{"compound": "B2 MnNi", "space_group": "Pm-3m", "system": "+2.4% biaxial strain in the (110) plane", "experimental value": "unstrained MnNi (Pm-3m): volume = 13.23 Å³/atom (diffraction)", "method": "MEAM (force field)", "remark": "not the ground state", "cell volume per atom [Å³/atom]": 11.9}
{"compound": "Ge6SSe3Te2", "space_group": "Cm, monoclinic", "method": "RPBE", "cell volume per atom [Å³/atom]": 26.4}